Relaxed structures from a DFT study of Ba on Li's site in LiNbO3 (R3c)

They can include metastable forms and reference structures, such as a clean host or a free molecule. Learned potentials proposed many of the starting structures, and made any amorphous part.

A periodic cell (BaLi15Nb16O48, charge +1), relaxed in r2SCAN with forces of up to 0.22 eV/Å left:
80
Lattice="-5.1376 -8.8986 0 -10.2753 0 0 -5.1376 -2.9662 -9.2559" pbc="T T T"
Li -12.837 -7.368 -9.218
Li -7.744 -7.431 -9.22
Li -10.235 -2.991 -9.225
Nb -17.838 -10.354 -8.517
Nb -12.927 -10.27 -8.515
Nb -15.457 -6.066 -8.516
Nb -10.272 -5.93 -8.49
O -9.269 -10.597 -7.669
O -14.811 -4.474 -7.667
O -6.742 -2.734 -7.667
O -14.58 -10.535 -7.642
O -17.239 -8.797 -7.642
O -12.142 -8.807 -7.615
O -14.412 -7.366 -7.639
O -9.29 -7.318 -7.641
O -11.969 -6.099 -7.646
O -6.85 -6.12 -7.619
O -9.564 -4.386 -7.64
O -11.827 -2.872 -7.617
Li -10.238 -8.943 -6.969
Li -12.893 -4.457 -6.962
Li -7.68 -4.406 -6.97
Li -15.409 -8.903 -6.876
Nb -5.135 -2.965 -6.259
Nb -12.831 -7.412 -6.207
Nb -7.709 -7.408 -6.207
Nb -10.278 -2.972 -6.209
O -10.92 -10.295 -5.411
O -8.667 -8.809 -5.359
O -13.569 -5.886 -5.356
O -6.17 -4.308 -5.409
O -13.735 -3.19 -5.402
O -16.099 -10.334 -5.319
O -13.824 -8.777 -5.32
O -16.314 -7.586 -5.311
O -11.15 -7.561 -5.328
O -8.421 -5.87 -5.336
O -11.253 -4.359 -5.336
O -8.591 -3.101 -5.349
Li -12.784 -10.364 -4.656
Li -10.271 -5.93 -4.608
Li -5.179 -5.891 -4.648
Li -12.852 -1.54 -4.649
Nb -10.255 -8.872 -3.97
Nb -12.822 -4.476 -3.969
Nb -7.734 -4.447 -3.97
Nb -15.406 -8.897 -3.923
O -11.92 -9.118 -3.129
O -6.692 -5.765 -3.123
O -4.266 -4.593 -3.085
O -12.21 -2.914 -3.122
O -6.968 -2.905 -3.085
O -4.169 -1.403 -3.083
O -9.551 -7.368 -3.039
O -11.877 -5.841 -3.04
O -9.391 -4.593 -3.046
O -6.763 -9.109 -2.941
O -14.772 -7.388 -2.935
O -9.283 -1.312 -2.937
Li -12.81 -7.463 -2.323
Li -7.674 -7.376 -2.325
Li -10.329 -2.967 -2.316
Li -5.133 -2.969 -2.338
Nb -5.133 -5.736 -1.656
Nb -7.542 -1.583 -1.659
Nb -2.739 -1.574 -1.656
Nb -10.268 -5.931 -1.635
O -13.039 -8.807 -0.799
O -6.394 -6.898 -0.796
O -11.391 -2.089 -0.783
O -8.301 -8.881 -0.688
O -11.158 -7.274 -0.665
O -13.822 -6.167 -0.678
O -8.666 -6.024 -0.658
O -10.993 -4.488 -0.671
O -5.882 -4.273 -0.733
O -3.637 -2.957 -0.734
O -8.707 -2.743 -0.685
O -5.902 -1.673 -0.726
Ba -15.402 -8.901 -0.565

A periodic cell (BaLi15Nb16O48, atomic moments summing to 0.9 μB), relaxed in r2SCAN with forces of up to 0.23 eV/Å left:
80
Lattice="-5.1376 -8.8986 0 -10.2753 0 0 -5.1376 -2.9662 -9.2559" pbc="T T T"
Li -12.82 -7.385 -9.23
Li -7.746 -7.42 -9.232
Li -10.224 -3.003 -9.224
Nb -12.919 -10.295 -8.563
Nb -17.84 -10.345 -8.523
Nb -15.454 -6.06 -8.526
Nb -10.267 -5.974 -8.539
O -9.274 -10.588 -7.679
O -14.807 -4.466 -7.682
O -6.736 -2.75 -7.661
O -14.588 -10.528 -7.64
O -17.228 -8.804 -7.634
O -12.174 -8.83 -7.566
O -14.421 -7.361 -7.64
O -9.278 -7.337 -7.645
O -11.971 -6.085 -7.643
O -6.845 -6.121 -7.619
O -9.591 -4.405 -7.628
O -11.84 -2.87 -7.623
Li -10.251 -8.951 -6.978
Li -12.889 -4.451 -6.972
Li -7.692 -4.411 -6.988
Li -15.396 -8.905 -6.881
Nb -10.246 -2.969 -6.26
Nb -5.149 -2.967 -6.268
Nb -12.802 -7.405 -6.242
Nb -7.711 -7.407 -6.208
O -10.922 -10.297 -5.41
O -8.661 -8.814 -5.353
O -13.578 -5.874 -5.358
O -6.158 -4.32 -5.403
O -13.74 -3.179 -5.421
O -8.575 -3.102 -5.353
O -16.097 -10.332 -5.311
O -13.815 -8.721 -5.269
O -16.324 -7.58 -5.308
O -11.127 -7.554 -5.334
O -8.424 -5.869 -5.34
O -11.256 -4.329 -5.322
Li -12.784 -10.346 -4.668
Li -5.171 -5.899 -4.654
Li -12.845 -1.558 -4.66
Li -10.274 -5.91 -4.624
Nb -15.402 -8.937 -3.97
Nb -10.254 -8.866 -3.971
Nb -12.819 -4.494 -4.013
Nb -7.732 -4.442 -3.969
O -11.922 -9.115 -3.132
O -6.705 -5.768 -3.121
O -4.267 -4.572 -3.087
O -12.232 -2.913 -3.117
O -6.961 -2.908 -3.085
O -4.187 -1.401 -3.081
O -9.543 -7.371 -3.034
O -11.876 -5.85 -3.05
O -9.391 -4.591 -3.047
O -6.775 -9.094 -2.912
O -14.806 -7.395 -2.902
O -9.282 -1.328 -2.939
Li -12.834 -7.472 -2.349
Li -7.658 -7.377 -2.322
Li -10.347 -2.965 -2.346
Li -5.124 -2.979 -2.315
Nb -5.089 -5.766 -1.708
Nb -7.546 -1.584 -1.661
Nb -2.708 -1.56 -1.699
Nb -10.285 -5.933 -1.641
O -13.053 -8.811 -0.803
O -11.372 -2.087 -0.788
O -8.317 -8.878 -0.677
O -11.157 -7.287 -0.671
O -6.404 -6.854 -0.745
O -13.79 -6.162 -0.683
O -8.691 -6.011 -0.655
O -11.009 -4.495 -0.671
O -5.866 -4.276 -0.723
O -3.623 -2.916 -0.712
O -8.699 -2.756 -0.685
O -5.912 -1.665 -0.733
Ba -15.419 -8.878 -0.587

A periodic cell (BaLi37Nb38O114, charge +1), relaxed in r2SCAN with forces of up to 0.17 eV/Å left:
190
Lattice="7.7065 10.3818 4.6279 12.8441 -1.4831 -4.6279 -5.1376 11.8649 -4.6279" pbc="T T T"
O 8.314 8.886 -7.664
O 6.106 10.604 -7.663
O 8.698 11.658 -7.663
Li 5.14 8.925 -6.948
Li 10.25 8.889 -6.946
Li 7.728 13.333 -6.949
Nb 10.298 5.938 -6.218
Nb 2.56 10.359 -6.217
Nb 7.705 10.382 -6.237
Nb 10.258 14.849 -6.218
O 12.156 3.179 -5.393
O 6.814 5.775 -5.36
O 9.583 7.479 -5.37
O 6.698 9.029 -5.37
O -0.758 10.132 -5.392
O 4.252 10.21 -5.368
O 9.38 10.188 -5.371
O 7.037 11.931 -5.37
O 12.141 11.915 -5.361
O 4.16 13.459 -5.36
O 9.281 13.46 -5.369
O 11.718 17.839 -5.393
O 9.29 4.576 -5.347
O 11.963 5.811 -5.342
O 4.442 7.461 -5.336
O 1.616 8.981 -5.341
O 11.867 9.017 -5.337
O 1.883 11.915 -5.348
O 6.807 14.671 -5.336
O 11.943 14.66 -5.348
O 9.536 16.356 -5.342
Li 10.284 2.999 -4.621
Li 2.574 7.399 -4.599
Li 7.701 7.434 -4.619
Li 12.854 7.432 -4.599
Li 0.021 11.843 -4.621
Li 5.154 11.862 -4.619
Li 10.261 11.853 -4.619
Li 7.687 16.318 -4.599
Li 12.812 16.309 -4.621
Nb 10.187 0.087 -3.896
Nb 7.721 4.464 -3.924
Nb 12.847 4.472 -3.899
Nb 0.015 8.884 -3.898
Nb 5.136 8.908 -3.914
Nb 10.266 8.894 -3.914
Nb 2.571 13.326 -3.924
Nb 7.713 13.344 -3.914
Nb -2.449 13.382 -3.894
Nb 12.821 13.356 -3.925
Nb 15.379 17.677 -3.895
Nb 10.252 17.791 -3.898
O 5.819 1.557 -3.051
O 13.835 3.085 -3.051
O 6.028 4.309 -3.065
O 3.261 5.986 -3.051
O -1.68 8.724 -3.052
O 13.733 8.732 -3.052
O 13.802 11.968 -3.066
O 16.29 13.162 -3.051
O 3.284 14.871 -3.066
O 1.005 16.428 -3.051
O 6.12 16.43 -3.052
O 8.53 -0.149 -3.042
O 10.955 1.584 -3.012
O 3.548 3.079 -3.021
O 8.691 3.11 -3.028
O 11.173 4.292 -3.023
O 8.398 6.007 -3.043
O 13.534 6.023 -3.048
O 1.014 7.515 -3.049
O 6.135 7.546 -3.046
O 11.26 7.537 -3.042
O 3.463 8.727 -3.041
O 8.592 8.727 -3.042
O 0.696 10.424 -3.023
O 5.828 10.442 -3.042
O 10.946 10.441 -3.047
O 16.109 10.434 -3.022
O -1.539 11.967 -3.014
O 3.569 11.97 -3.044
O 8.695 11.979 -3.042
O 0.912 13.166 -3.029
O 6.034 13.16 -3.047
O 11.147 13.171 -3.044
O -1.828 14.934 -3.042
O 8.392 14.884 -3.04
O 13.511 14.873 -3.029
O 11.245 16.432 -3.022
O 16.414 16.363 -3.043
O 3.458 17.635 -3.023
O 8.566 17.611 -3.048
O 13.7 17.595 -3.013
O 10.96 19.339 -3.05
Li 7.691 1.502 -2.289
Li 10.275 5.946 -2.304
Li 15.344 5.899 -2.307
Li 0.004 6.009 -2.307
Li 5.14 5.961 -2.311
Li 2.578 10.375 -2.304
Li 7.705 10.382 -2.322
Li 12.817 10.372 -2.312
Li 0.022 14.835 -2.29
Li 5.159 14.815 -2.312
Li 10.262 14.826 -2.303
Li 15.403 14.811 -2.289
Li 7.769 19.24 -2.307
Nb 0.001 3.16 -1.688
Nb 17.812 7.322 -1.687
Nb 5.305 20.664 -1.689
Nb 5.194 3.004 -1.625
Nb 10.282 2.965 -1.589
Nb 2.568 7.428 -1.596
Nb 7.709 7.407 -1.603
Nb 12.833 7.411 -1.596
Nb -0.007 11.86 -1.59
Nb 5.128 11.867 -1.603
Nb 10.279 11.872 -1.603
Nb 15.351 11.897 -1.625
Nb 2.572 16.246 -1.626
Nb 7.715 16.309 -1.596
Nb 12.841 16.322 -1.589
O 2.377 0.089 -0.796
O 4.443 4.537 -0.76
O 4.252 7.234 -0.759
O 12.16 8.967 -0.759
O 14.398 10.481 -0.759
O 19.283 10.913 -0.798
O 6.705 14.949 -0.76
O 4.274 16.132 -0.76
O 1.456 20.146 -0.795
O 1.579 2.725 -0.699
O 6.863 2.805 -0.747
O 9.573 4.529 -0.724
O 6.723 6.047 -0.738
O 11.838 6.046 -0.737
O 1.59 6.063 -0.718
O 14.503 7.248 -0.717
O 9.379 7.259 -0.713
O 17.399 8.907 -0.7
O 1.882 8.972 -0.738
O 7.017 8.959 -0.724
O 4.162 10.496 -0.714
O 9.282 10.498 -0.723
O 1.701 11.693 -0.724
O 6.816 11.691 -0.723
O 11.95 11.701 -0.738
O 4.441 13.401 -0.739
O 9.575 13.394 -0.712
O 14.689 13.443 -0.748
O 1.563 14.902 -0.748
O 11.841 14.927 -0.723
O 9.394 16.131 -0.737
O 7.021 17.839 -0.718
O 4.137 19.518 -0.7
O 4.269 1.703 -0.639
O 16.939 11.749 -0.636
O 1.908 17.7 -0.64
Li 2.553 4.45 0.01
Li 7.701 4.452 0.013
Li 5.133 8.868 -0.026
Li 10.304 8.912 -0.026
Li 15.419 8.888 0.01
Li 12.844 13.345 0.013
Li 2.57 13.353 0.013
Li 7.68 13.369 -0.026
Li 5.144 17.811 0.01
Nb 5.108 5.898 0.683
Nb 10.247 5.884 0.689
Nb 2.537 10.43 0.689
Nb 7.704 10.382 0.658
Nb 12.887 10.375 0.683
Nb 10.329 14.833 0.69
Nb 5.119 14.874 0.682
O 5.774 7.477 1.497
O 11.186 10.162 1.496
O 6.155 13.508 1.495
O 3.445 5.759 1.586
O 11.012 7.449 1.552
O 3.512 8.985 1.551
O 13.839 9.006 1.587
O 8.591 14.713 1.552
O 5.831 16.383 1.586
O 8.697 9.08 1.665
O 6.08 10.176 1.663
O 8.339 11.893 1.664
Li 7.651 7.403 2.286
Li 10.313 11.823 2.284
Li 5.154 11.917 2.282
Ba 7.7 10.384 4.053

A periodic cell (BaLi37Nb38O114, atomic moments summing to 0.9 μB), relaxed in r2SCAN:
190
Lattice="7.7065 10.3818 4.6279 12.8441 -1.4831 -4.6279 -5.1376 11.8649 -4.6279" pbc="T T T"
O 8.319 8.883 -7.67
O 6.107 10.586 -7.652
O 8.698 11.655 -7.661
Li 10.251 8.882 -6.95
Li 7.727 13.326 -6.951
Li 5.139 8.92 -6.949
Nb 10.292 5.933 -6.222
Nb 2.57 10.372 -6.226
Nb 7.698 10.375 -6.247
Nb 10.257 14.84 -6.222
O 12.157 3.175 -5.372
O 6.814 5.771 -5.361
O 9.576 7.473 -5.372
O 6.703 9.019 -5.367
O -0.761 10.124 -5.393
O 4.253 10.208 -5.365
O 9.381 10.179 -5.376
O 7.039 11.923 -5.367
O 12.139 11.907 -5.359
O 9.282 13.451 -5.367
O 11.944 14.655 -5.351
O 11.712 17.832 -5.399
O 9.288 4.566 -5.35
O 11.954 5.813 -5.344
O 4.442 7.459 -5.339
O 1.617 8.984 -5.349
O 11.868 9.008 -5.336
O 1.876 11.91 -5.342
O 4.153 13.457 -5.347
O 6.807 14.669 -5.321
O 9.533 16.343 -5.346
Li 10.298 2.979 -4.63
Li 2.576 7.4 -4.601
Li 7.698 7.424 -4.619
Li 12.857 7.413 -4.596
Li 0.019 11.832 -4.619
Li 10.26 11.844 -4.622
Li 5.153 11.86 -4.62
Li 7.69 16.316 -4.595
Li 12.809 16.312 -4.632
Nb 10.202 0.081 -3.904
Nb 7.719 4.45 -3.927
Nb 12.823 4.43 -3.923
Nb 0.021 8.883 -3.907
Nb 5.138 8.903 -3.918
Nb 10.26 8.89 -3.92
Nb 2.572 13.322 -3.924
Nb 7.714 13.334 -3.915
Nb -2.452 13.373 -3.898
Nb 12.822 13.356 -3.928
Nb 15.374 17.679 -3.9
Nb 10.272 17.786 -3.912
O 5.814 1.544 -3.056
O 6.025 4.296 -3.069
O 3.268 5.995 -3.052
O 13.513 6.012 -3.055
O -1.675 8.714 -3.055
O 13.726 8.727 -3.057
O 13.795 11.962 -3.07
O 16.288 13.155 -3.052
O 3.281 14.863 -3.061
O 1.005 16.413 -3.051
O 8.574 17.595 -3.057
O 8.518 -0.159 -3.04
O 10.947 1.571 -2.969
O 3.541 3.071 -3.021
O 8.682 3.102 -3.021
O 13.838 3.075 -3.047
O 11.16 4.285 -3.008
O 8.395 5.994 -3.046
O 1.013 7.51 -3.05
O 6.132 7.537 -3.048
O 11.245 7.532 -3.041
O 3.467 8.731 -3.045
O 8.587 8.721 -3.038
O 0.698 10.419 -3.024
O 5.831 10.436 -3.039
O 10.939 10.436 -3.046
O 16.105 10.426 -3.019
O -1.538 11.955 -3.014
O 3.567 11.963 -3.04
O 8.695 11.968 -3.038
O 0.911 13.159 -3.027
O 6.036 13.152 -3.043
O 11.148 13.175 -3.047
O -1.821 14.919 -3.037
O 8.397 14.869 -3.037
O 13.516 14.87 -3.029
O 6.119 16.418 -3.048
O 11.251 16.422 -3.027
O 16.413 16.359 -3.048
O 3.453 17.627 -3.014
O 13.7 17.595 -3.01
O 10.96 19.328 -3.045
Li 7.692 1.488 -2.296
Li 5.139 5.949 -2.313
Li 10.269 5.935 -2.302
Li 15.337 5.886 -2.317
Li 0 5.985 -2.297
Li 2.576 10.368 -2.303
Li 7.705 10.375 -2.321
Li 12.813 10.36 -2.312
Li 0.024 14.825 -2.288
Li 5.16 14.808 -2.307
Li 10.267 14.826 -2.304
Li 15.404 14.808 -2.292
Li 7.776 19.229 -2.311
Nb 0.032 3.123 -1.714
Nb 17.815 7.34 -1.702
Nb 5.297 20.652 -1.694
Nb 5.189 2.99 -1.629
Nb 10.287 2.958 -1.589
Nb 2.573 7.417 -1.601
Nb 7.705 7.396 -1.609
Nb 12.832 7.383 -1.61
Nb -0.01 11.854 -1.592
Nb 5.126 11.858 -1.603
Nb 10.284 11.87 -1.608
Nb 15.344 11.889 -1.626
Nb 2.57 16.243 -1.623
Nb 7.722 16.306 -1.603
Nb 12.84 16.315 -1.59
O 2.369 0.077 -0.795
O 4.438 4.521 -0.764
O 4.256 7.225 -0.757
O 12.162 8.953 -0.765
O 14.393 10.467 -0.766
O 19.246 10.936 -0.752
O 14.681 13.441 -0.753
O 6.704 14.946 -0.757
O 4.273 16.126 -0.759
O 1.454 20.136 -0.794
O 1.604 2.724 -0.689
O 6.857 2.795 -0.746
O 9.561 4.523 -0.716
O 6.716 6.024 -0.744
O 11.832 6.035 -0.734
O 1.602 6.064 -0.71
O 14.497 7.24 -0.716
O 9.372 7.252 -0.709
O 7.002 8.934 -0.713
O 17.374 8.896 -0.677
O 1.886 8.967 -0.744
O 4.164 10.489 -0.71
O 9.298 10.51 -0.694
O 1.7 11.688 -0.726
O 6.812 11.687 -0.714
O 11.96 11.695 -0.746
O 4.438 13.398 -0.74
O 9.577 13.392 -0.71
O 1.561 14.892 -0.749
O 11.847 14.922 -0.724
O 9.399 16.131 -0.742
O 7.023 17.83 -0.719
O 4.136 19.499 -0.699
O 4.274 1.686 -0.638
O 16.905 11.752 -0.61
O 1.898 17.684 -0.632
Li 2.552 4.449 0.014
Li 7.695 4.44 0.01
Li 5.124 8.852 -0.021
Li 10.313 8.9 -0.028
Li 15.416 8.885 0.019
Li 2.566 13.347 0.011
Li 12.843 13.337 0.012
Li 7.675 13.37 -0.04
Li 5.144 17.804 0.012
Nb 7.704 10.355 0.641
Nb 5.114 5.883 0.68
Nb 10.244 5.871 0.687
Nb 2.53 10.418 0.687
Nb 12.885 10.36 0.672
Nb 10.323 14.833 0.689
Nb 5.118 14.865 0.684
O 5.777 7.451 1.499
O 3.499 8.973 1.548
O 11.187 10.154 1.495
O 6.146 13.502 1.499
O 8.592 14.725 1.544
O 3.443 5.741 1.58
O 11.014 7.436 1.551
O 13.835 8.995 1.584
O 5.826 16.377 1.587
O 8.705 9.061 1.666
O 6.056 10.158 1.692
O 8.302 11.872 1.72
Li 7.648 7.4 2.278
Li 10.301 11.809 2.277
Li 5.157 11.906 2.283
Ba 7.689 10.394 4.04

A periodic cell (BaLi15Nb16O48, charge +1), relaxed in HSE06:
80
Lattice="-5.1376 -8.8986 0 -10.2753 0 0 -5.1376 -2.9662 -9.2559" pbc="T T T"
Li -10.246 -2.988 -9.254
Li -12.832 -7.377 -9.247
Li -7.737 -7.421 -9.25
Nb -17.855 -10.36 -8.518
Nb -12.917 -10.281 -8.515
Nb -15.454 -6.05 -8.515
Nb -10.272 -5.93 -8.488
O -9.238 -10.634 -7.665
O -14.856 -4.482 -7.664
O -6.725 -2.69 -7.664
O -14.527 -10.569 -7.641
O -17.293 -8.83 -7.639
O -12.202 -8.826 -7.611
O -14.411 -7.303 -7.637
O -9.278 -7.265 -7.636
O -6.804 -6.163 -7.615
O -11.927 -6.136 -7.641
O -9.616 -4.405 -7.635
O -11.813 -2.813 -7.614
Li -10.241 -8.942 -6.991
Li -12.89 -4.454 -6.986
Li -7.678 -4.408 -6.991
Li -15.408 -8.902 -6.911
Nb -5.135 -2.964 -6.251
Nb -12.832 -7.414 -6.203
Nb -7.708 -7.405 -6.204
Nb -10.28 -2.971 -6.206
O -10.869 -10.32 -5.398
O -6.175 -4.254 -5.396
O -13.78 -3.222 -5.388
O -16.048 -10.352 -5.32
O -8.684 -8.75 -5.348
O -13.836 -8.725 -5.32
O -16.356 -7.621 -5.31
O -11.194 -7.6 -5.319
O -13.511 -5.902 -5.347
O -8.366 -5.888 -5.329
O -11.266 -4.302 -5.328
O -8.633 -3.144 -5.339
Li -12.783 -10.362 -4.68
Li -5.179 -5.889 -4.673
Li -12.851 -1.539 -4.673
Li -10.271 -5.929 -4.635
Nb -10.252 -8.873 -3.957
Nb -12.827 -4.477 -3.956
Nb -7.733 -4.442 -3.958
Nb -15.406 -8.896 -3.924
O -11.876 -9.153 -3.119
O -6.685 -5.711 -3.113
O -4.23 -4.639 -3.063
O -12.258 -2.936 -3.112
O -7.026 -2.917 -3.062
O -4.147 -1.349 -3.061
O -6.724 -9.143 -2.953
O -9.605 -7.387 -3.028
O -11.866 -5.783 -3.029
O -9.347 -4.633 -3.034
O -14.82 -7.406 -2.948
O -9.273 -1.26 -2.949
Li -12.818 -7.463 -2.35
Li -7.669 -7.383 -2.351
Li -5.133 -2.968 -2.36
Li -10.322 -2.959 -2.344
Nb -10.27 -5.93 -1.617
Nb -5.142 -5.753 -1.644
Nb -7.55 -1.566 -1.647
Nb -2.72 -1.574 -1.644
O -13.039 -8.822 -0.796
O -6.385 -6.89 -0.792
O -11.401 -2.083 -0.779
O -8.255 -8.91 -0.69
O -11.194 -7.217 -0.663
O -13.87 -6.192 -0.679
O -8.7 -6.082 -0.653
O -10.927 -4.487 -0.668
O -5.817 -4.301 -0.725
O -3.646 -2.887 -0.725
O -8.707 -2.69 -0.687
O -5.958 -1.715 -0.715
Ba -15.403 -8.899 -0.552

A periodic cell (BaLi15Nb16O48, net moment 1 μB), relaxed in HSE06 with forces of up to 0.21 eV/Å left:
80
Lattice="-5.1376 -8.8986 0 -10.2753 0 0 -5.1376 -2.9662 -9.2559" pbc="T T T"
Li -10.228 -3.001 -9.253
Nb -12.898 -10.301 -8.561
Nb -17.859 -10.352 -8.522
Nb -15.453 -6.042 -8.525
Nb -10.269 -5.977 -8.539
O -9.243 -10.621 -7.675
O -14.851 -4.478 -7.678
O -6.72 -2.705 -7.657
O -14.536 -10.569 -7.639
O -17.283 -8.834 -7.633
O -12.239 -8.848 -7.553
O -14.42 -7.298 -7.638
O -9.267 -7.283 -7.639
O -6.801 -6.163 -7.616
O -11.929 -6.127 -7.636
O -9.644 -4.422 -7.627
O -11.829 -2.811 -7.618
Li -10.256 -8.949 -6.999
Li -12.882 -4.452 -6.994
Li -7.694 -4.414 -7.013
Li -15.393 -8.908 -6.921
Nb -10.247 -2.968 -6.259
Nb -5.149 -2.965 -6.268
Nb -12.8 -7.408 -6.237
Nb -7.712 -7.405 -6.206
O -10.872 -10.32 -5.399
O -6.167 -4.263 -5.393
O -13.786 -3.211 -5.408
O -16.041 -10.347 -5.312
O -8.677 -8.758 -5.344
O -13.831 -8.663 -5.263
O -16.366 -7.613 -5.306
O -11.173 -7.594 -5.321
O -13.516 -5.887 -5.35
O -8.37 -5.889 -5.332
O -11.267 -4.271 -5.318
O -8.62 -3.144 -5.344
Li -12.783 -10.343 -4.694
Li -10.275 -5.908 -4.652
Li -5.166 -5.898 -4.682
Li -12.84 -1.559 -4.686
Nb -15.4 -8.935 -3.967
Nb -10.251 -8.866 -3.96
Nb -12.818 -4.493 -4.003
Nb -7.733 -4.44 -3.958
O -11.878 -9.149 -3.123
O -6.7 -5.715 -3.109
O -4.225 -4.625 -3.07
O -12.281 -2.933 -3.107
O -7.019 -2.921 -3.064
O -4.168 -1.347 -3.06
O -9.598 -7.39 -3.023
O -11.862 -5.791 -3.039
O -9.348 -4.631 -3.038
O -9.269 -1.274 -2.951
O -6.741 -9.138 -2.92
O -14.864 -7.41 -2.902
Li -12.842 -7.47 -2.378
Li -10.343 -2.959 -2.376
Li -7.654 -7.386 -2.347
Li -5.121 -2.986 -2.335
Nb -5.094 -5.785 -1.697
Nb -7.554 -1.569 -1.65
Nb -2.691 -1.556 -1.687
Nb -10.287 -5.932 -1.624
O -13.046 -8.824 -0.801
O -11.387 -2.089 -0.784
O -8.268 -8.903 -0.678
O -11.191 -7.232 -0.668
O -6.406 -6.836 -0.723
O -13.835 -6.19 -0.683
O -10.946 -4.495 -0.67
O -5.801 -4.297 -0.711
O -3.631 -2.851 -0.709
O -8.699 -2.704 -0.689
O -5.964 -1.701 -0.724
Ba -15.423 -8.876 -0.576
O -8.727 -6.066 -0.65
Li -7.672 -4.43 -0.008
Li -2.602 -4.442 -0.009

A periodic cell (BaLi15Nb16O48, net moment 1 μB), relaxed in HSE06:
80
Lattice="-5.1376 -8.8986 0 -10.2753 0 0 -5.1376 -2.9662 -9.2559" pbc="T T T"
Li -12.812 -7.387 -9.253
Li -7.741 -7.426 -9.252
Li -10.223 -2.982 -9.234
Nb -12.883 -10.264 -8.585
Nb -17.862 -10.36 -8.514
Nb -15.447 -6.054 -8.518
Nb -10.273 -5.951 -8.496
O -9.238 -10.619 -7.655
O -14.845 -4.497 -7.669
O -14.557 -10.644 -7.639
O -17.283 -8.836 -7.632
O -12.165 -8.825 -7.583
O -14.412 -7.317 -7.641
O -9.27 -7.28 -7.636
O -6.8 -6.164 -7.612
O -11.933 -6.139 -7.646
O -9.62 -4.443 -7.621
O -11.835 -2.822 -7.619
O -6.703 -2.718 -7.577
Li -10.243 -8.942 -6.982
Li -12.887 -4.448 -6.974
Li -7.679 -4.394 -6.991
Li -15.379 -8.939 -6.941
Nb -5.195 -2.961 -6.271
Nb -10.239 -2.918 -6.255
Nb -12.817 -7.438 -6.217
Nb -7.703 -7.402 -6.202
O -10.862 -10.313 -5.368
O -13.51 -5.924 -5.356
O -6.17 -4.277 -5.369
O -13.789 -3.233 -5.402
O -16.058 -10.336 -5.3
O -13.832 -8.734 -5.315
O -8.678 -8.747 -5.34
O -16.355 -7.611 -5.301
O -11.185 -7.596 -5.305
O -8.371 -5.892 -5.326
O -11.278 -4.287 -5.348
O -8.631 -3.147 -5.323
Li -12.777 -10.36 -4.675
Li -5.162 -5.884 -4.674
Li -12.865 -1.559 -4.697
Li -10.286 -5.901 -4.647
Nb -12.805 -4.453 -4.026
Nb -7.732 -4.44 -3.955
Nb -15.411 -8.911 -3.931
Nb -10.251 -8.868 -3.95
O -11.876 -9.146 -3.104
O -11.862 -5.772 -3.051
O -6.686 -5.716 -3.124
O -4.223 -4.637 -3.084
O -12.264 -2.926 -3.113
O -7.028 -2.914 -3.056
O -4.151 -1.346 -3.053
O -9.596 -7.387 -3.02
O -9.349 -4.632 -3.031
O -6.724 -9.13 -2.938
O -14.82 -7.411 -2.942
O -9.276 -1.265 -2.942
Li -12.828 -7.452 -2.355
Li -7.663 -7.37 -2.368
Li -10.33 -2.958 -2.354
Li -5.128 -2.976 -2.36
Nb -5.111 -5.749 -1.684
Nb -2.709 -1.577 -1.654
Nb -10.298 -5.927 -1.627
Nb -7.557 -1.562 -1.637
O -13.075 -8.827 -0.79
O -6.405 -6.836 -0.824
O -11.384 -2.079 -0.78
O -8.252 -8.917 -0.692
O -11.21 -7.233 -0.678
O -13.857 -6.19 -0.678
O -10.956 -4.488 -0.669
O -5.799 -4.291 -0.734
O -3.636 -2.881 -0.717
O -8.702 -2.708 -0.688
O -5.965 -1.701 -0.708
O -8.744 -6.055 -0.641
Ba -15.447 -8.866 -0.528

A periodic cell (BaLi15Nb16O48, charge +1), relaxed in DD-RSH-CAM with forces of up to 0.19 eV/Å left:
80
Lattice="-5.1376 -8.8986 0 -10.2753 0 0 -5.1376 -2.9662 -9.2559" pbc="T T T"
Li -12.828 -7.384 -9.255
Nb -17.86 -10.362 -8.52
Nb -12.915 -10.284 -8.516
Nb -15.453 -6.045 -8.517
Nb -10.272 -5.93 -8.489
O -9.228 -10.649 -7.663
O -14.876 -4.483 -7.662
O -6.716 -2.673 -7.662
O -14.511 -10.583 -7.641
O -17.315 -8.838 -7.64
O -12.226 -8.831 -7.61
O -14.407 -7.281 -7.638
O -9.27 -7.244 -7.635
O -11.913 -6.153 -7.639
O -6.788 -6.181 -7.614
O -9.639 -4.408 -7.634
O -11.805 -2.789 -7.613
Li -10.242 -8.94 -6.994
Li -12.888 -4.453 -6.99
Li -7.679 -4.41 -6.994
Li -15.408 -8.902 -6.924
Nb -5.135 -2.964 -6.251
Nb -12.832 -7.415 -6.203
Nb -7.707 -7.405 -6.205
Nb -10.28 -2.97 -6.206
O -10.848 -10.325 -5.393
O -6.181 -4.233 -5.392
O -13.795 -3.237 -5.384
O -16.027 -10.356 -5.32
O -13.843 -8.705 -5.321
O -8.693 -8.728 -5.345
O -16.369 -7.637 -5.311
O -11.209 -7.618 -5.316
O -13.487 -5.905 -5.343
O -8.343 -5.894 -5.325
O -11.273 -4.28 -5.324
O -8.647 -3.163 -5.336
Li -12.782 -10.361 -4.686
Li -5.18 -5.889 -4.679
Li -12.85 -1.54 -4.679
Li -10.271 -5.929 -4.643
Nb -10.251 -8.876 -3.955
Nb -12.83 -4.477 -3.954
Nb -7.731 -4.44 -3.955
Nb -15.407 -8.896 -3.926
O -11.862 -9.17 -3.116
O -6.678 -5.691 -3.111
O -4.217 -4.656 -3.054
O -12.28 -2.94 -3.11
O -7.049 -2.919 -3.053
O -4.138 -1.329 -3.052
O -6.71 -9.157 -2.956
O -14.84 -7.41 -2.953
O -9.629 -7.391 -3.025
O -11.857 -5.76 -3.026
O -9.331 -4.652 -3.031
O -9.267 -1.241 -2.954
Li -12.82 -7.464 -2.354
Li -7.667 -7.384 -2.355
Li -5.133 -2.968 -2.365
Li -10.321 -2.957 -2.349
Nb -10.271 -5.93 -1.613
Nb -5.145 -5.76 -1.642
Nb -7.554 -1.559 -1.645
Nb -2.712 -1.574 -1.642
O -13.039 -8.823 -0.796
O -6.385 -6.889 -0.792
O -11.401 -2.083 -0.781
O -8.235 -8.918 -0.691
O -11.213 -7.195 -0.664
O -13.886 -6.206 -0.68
O -8.711 -6.109 -0.655
O -10.898 -4.483 -0.668
O -5.791 -4.31 -0.721
O -3.651 -2.861 -0.722
O -8.71 -2.669 -0.688
O -5.978 -1.732 -0.712
Ba -15.401 -8.899 -0.55
Li -2.595 -4.448 -0.001
Li -5.115 -0.022 -0.006
